{"compound": "Ba2TiNbO6", "space_group": "P4/mmm", "system": "+2% biaxial strain in the (001) plane, other dimensions held", "method": "LDA", "electronic DOS in a window of about ±0.2 eV centered on the Fermi energy [states/eV per atom]": 0.226, "ΔE vs. the undeformed cell [meV atom⁻¹]": 14.61, "mean in-plane normal stress in the tension-positive convention [GPa]": 8.524}
{"compound": "VS2", "system": "sheet", "method": "LDA", "electronic DOS in a window of about ±0.2 eV centered on the Fermi energy [states/eV per atom]": 0.764, "largest local magnetic moment (spin contribution) [μB]": 0.000}
{"compound": "vanadium(III) nitride", "space_group": "Fm-3m", "system": "on the lattice of NbN", "method": "RPBE", "electronic DOS in a window of about ±0.2 eV centered on the Fermi energy [states/eV per atom]": 1.261, "average Fermi velocity [10⁵ m/s]": 2.497, "spin polarization near E_F [%]": 65.11, "largest local magnetic moment (spin contribution) [μB]": 1.330}
{"compound": "fluorite-type chromium(II) hydride", "method": "PBEsol", "remark": "not the ground state", "electronic DOS in a window of about ±0.2 eV centered on the Fermi energy [states/eV per atom]": 0.643, "average Fermi velocity [10⁵ m/s]": 3.239, "spin polarization near E_F [%]": -3.15, "(ρλ)_avg over directions [10⁻¹⁶ Ω m²]": 4.922}
{"compound": "HfWO4", "space_group": "P4/mmm", "method": "BLYP", "electronic DOS in a window of about ±0.2 eV centered on the Fermi energy [states/eV per atom]": 0.874, "shear modulus (VRH average) [GPa]": 107.3, "E_Hill [GPa]": 281.5, "Hill-averaged Poisson ratio": 0.311, "longitudinal wave velocity of the polycrystalline aggregate [km s⁻¹]": 6.020, "transverse elastic wave velocity in the polycrystal [km s⁻¹]": 3.150}
{"compound": "Co8GeN", "space_group": "P-42m", "method": "PBEsol", "electronic DOS in a window of about ±0.2 eV centered on the Fermi energy [states/eV per atom]": 1.070, "spin polarization near E_F [%]": -27.89, "largest local magnetic moment (spin contribution) [μB]": 1.299}
{"compound": "gold", "space_group": "I4/mmm", "method": "r2SCAN+rVV10", "electronic DOS in a window of about ±0.2 eV centered on the Fermi energy [states/eV per atom]": 0.267, "average Fermi velocity [10⁵ m/s]": 14.61, "elastic stiffness coefficient c11 [GPa]": 148.9, "elastic stiffness coefficient c12 [GPa]": 153.7, "elastic stiffness coefficient c13 [GPa]": 154.9, "elastic stiffness coefficient c33 [GPa]": 224.1}
{"compound": "rock-salt YSe", "space_group": "Fm-3m", "system": "at 2 GPa", "method": "LDA (VWN)", "electronic DOS in a window of about ±0.2 eV centered on the Fermi energy [states/eV per atom]": 0.482, "average Fermi velocity [10⁵ m/s]": 8.661}
{"compound": "ZnCdAl", "space_group": "P4mm", "method": "LDA", "electronic DOS in a window of about ±0.2 eV centered on the Fermi energy [states/eV per atom]": 0.262, "average Fermi velocity [10⁵ m/s]": 10.94}
{"compound": "Ga4N3Sb", "space_group": "P3m1", "system": "at 2 GPa", "method": "PBEsol", "electronic DOS in a window of about ±0.2 eV centered on the Fermi energy [states/eV per atom]": 0.160}
{"compound": "alpha-Sr2VO4", "space_group": "I4/mmm", "method": "PBE", "electronic DOS in a window of about ±0.2 eV centered on the Fermi energy [states/eV per atom]": 0.339, "spin polarization near E_F [%]": 83.43, "largest local magnetic moment (spin contribution) [μB]": 0.768}
{"compound": "CoPd", "space_group": "Cmmm", "system": "+1% uniaxial strain along [001]", "experiment": "unstrained CoPd (alloy, Fm-3m): ordered moment 2 μB (for Co, neutron diffuse scattering)", "method": "PBEsol", "electronic DOS in a window of about ±0.2 eV centered on the Fermi energy [states/eV per atom]": 0.994, "spin polarization near E_F [%]": -73.61, "largest local magnetic moment (spin contribution) [μB]": 1.890, "ΔE vs. the undeformed cell [meV atom⁻¹]": 0.556, "axial stress under uniaxial loading (tensile positive) [GPa]": 1.387}
{"compound": "Ti4IrPd3", "space_group": "P4/mmm", "method": "PBEsol", "electronic DOS in a window of about ±0.2 eV centered on the Fermi energy [states/eV per atom]": 1.305}
{"compound": "CsCl-type ScAl", "method": "SCAN", "electronic DOS in a window of about ±0.2 eV centered on the Fermi energy [states/eV per atom]": 0.378, "average Fermi velocity [10⁵ m/s]": 4.892}
{"compound": "BAl2Sb3", "space_group": "P3m1", "method": "PBEsol", "remark": "doubtful", "electronic DOS in a window of about ±0.2 eV centered on the Fermi energy [states/eV per atom]": 0.035}
{"compound": "Hf2Si2PI", "space_group": "P4mm", "system": "+2% uniaxial strain along [001]", "method": "r2SCAN", "remark": "doubtful", "electronic DOS in a window of about ±0.2 eV centered on the Fermi energy [states/eV per atom]": 0.181}